We ran LDA on NbMo3S8 (P-6m2, #187) (uniaxial strain ∥ [0001]: -1.5%) and found that its volume is 17 Å³ per atom.
We ran PBE on Pt2Ru3 (I4/mmm) (on the lattice of Pt2Ni3) and found that its density of states within about 0.2 eV of the Fermi level is 1.042 states/eV per atom.
When ScIn2AlO6 (R3, #146) is calculated with MACE-MPA-0+D3(BJ) (machine-learned potential) (remark: without LO-TO splitting), the highest zone-center phonon is 634 cm⁻¹.
When GaN (Fmm2) is calculated with rev-vdW-DF2 (remark: without LO-TO splitting), the highest zone-center phonon is 714 cm⁻¹. In experiments on GaN (F-43m), the highest zone-centre phonon is 552 cm⁻¹.
When CaMgH4 (P21/m) (-2.25% biaxial strain in the (010) plane, other dimensions held) is calculated with PET-OMat-S (machine-learned potential) (remark: without LO-TO splitting), the highest zone-center phonon is 1408 cm⁻¹.
When Pb3SnRu2O9 (P4/mmm) is calculated with HSE03, the magnetic moment is 0.3 μB per atom.
When a 2D form of CdCl2 (under an in-plane biaxial strain of +0.8%) is calculated with HSE06, the ionization energy is 8.9 eV.
We ran MEAM (force field) on Mn2Co3Ni3 (P-4m2, #115) (uniaxial strain ∥ [001]: +2%) and found that its volume is 11 Å³ per atom.
When LaNi2Ge2 (I4/mmm, #139) is calculated with PET-OMat-S (machine-learned potential), the volume is 18 Å³ per atom.
When Al4TeSeS2 (P3m1) is calculated with HSE06@PBE, the computed band gap is 1.2 eV.
When Ga2S3 (R-3c) is calculated with PET-OMat-S (machine-learned potential), the shear modulus (Hill average) is 22.80 GPa, the Young's modulus (Hill average) is 62.63 GPa, the elastic constant C11 is 135.3 GPa, the elastic constant C12 is 74.86 GPa, the elastic constant C13 is 47.45 GPa and the elastic constant C33 is 136.2 GPa.
We ran HSEsol on In6S7 (P21/m, #11) (lattice fixed to that of In6Se7) and found that its computed smallest direct gap is 1.179 eV. Experimentally, unstrained In6S7 (P21/m) has a band gap of 0.64 eV (single crystal, electrical conductivity and Hall coefficient against temperature).
We ran HSE06 on GaLuO3 (P63/mmc, #194) and found that its computed smallest direct gap is 2.703 eV.
We ran HSE06@PBE on Ba2HfZrO6 (P4/mmm, #123) (uniaxial strain ∥ [110]: -1%) and found that its computed smallest direct gap is 5.320 eV.
When TiSnGe2O8 (Cmmm, #65) is calculated with PBEsol, the density is 5.874 g/cm³, the mean distance to the nearest neighbour is 1.922 Å, the lattice constant a is 6.427 Å, the lattice constant b is 6.487 Å, the lattice constant c is 5.964 Å and the mean distance from the Ti site to its 6 nearest neighbours is 1.955 Å.
We ran SevenNet-l3i5+D3(BJ) (machine-learned potential) on Li2BiF5 (I4/m, #87) and found that its volume is 15 Å³ per atom.
We ran SevenNet-l3i5 (machine-learned potential) on Ca2ZrTiO6 (I4/m, #87) and found that its volume is 13 Å³ per atom.
We ran PBEsol on Cs2InCuO2 (C2/m, #12) and found that its lowest optical phonon at the zone centre (negative if imaginary) is -124.0 cm⁻¹.
When La2Ag4PbGa (R-3m, #166) is calculated with LDA, the density of states within about 0.2 eV of the Fermi level is 0.302 states/eV per atom.
We ran PBE on LiMoP2O8 (P21/c) (-3% uniaxial strain along [100]) and found that its volume is 12 Å³ per atom.
When CdZnTe2 (R3m) is calculated with PBE+rVV10L, the hole mass (harmonic mean over directions) is 0.145 m_e.
We ran LDA on ZrSn3S8 (Pm) and found that its volume is 21 Å³ per atom.
When GaPO4 (Pnma) (on the lattice of InPO4) is calculated with r2SCAN, the computed band gap is 3.2 eV. In experiments on unstrained GaPO4 (P3121), the band gap is 7.1 eV.
We ran PBEsol on Hf4Co7Ge6 (Im-3m, #229) and found that its density of states within about 0.4 eV of the Fermi level is 0.448 states/eV per atom.
We ran MACE-MPA-0 (machine-learned potential) on Na2O (Pn-3m, #224) and found that its elastic constant C11 is 21.04 GPa, its elastic constant C12 is 34.04 GPa and its elastic constant C44 is 8.45 GPa.
When a 2D form of Sn2PtS4Se2 (under an in-plane biaxial strain of +1.6%) is calculated with HSE06@PBE, the electron affinity is 4.7 eV.
When Li4AgBr5 (I4/mmm, #139) is calculated with PET-MAD-S 1.6 (machine-learned potential), the lowest optical phonon at the zone centre (negative if imaginary) is 35.98 cm⁻¹.
When YScInN3 (P3m1, #156) is calculated with LDA, the bulk modulus is 198 GPa.
We ran r2SCAN+D3(BJ) on In2CS (R3m) and found that its computed band gap is 0.0 eV.
When ScGe2SbTe5 (P3m1, #156) (under biaxial strain of -2.4% in the (0001) plane) is calculated with rVV10, the computed band gap is 0.4 eV.
We ran HSE06 on TiO2 (P3121, #152) (lattice fixed to that of SnO2) and found that its computed band gap is 5.2 eV. Experiment gives unstrained TiO2 (anatase, I41/amd) a band gap of 3.23 eV.
We ran PET-OMat-S (machine-learned potential) on CoGe (P63/mmc, #194) and found that its volume is 14 Å³ per atom.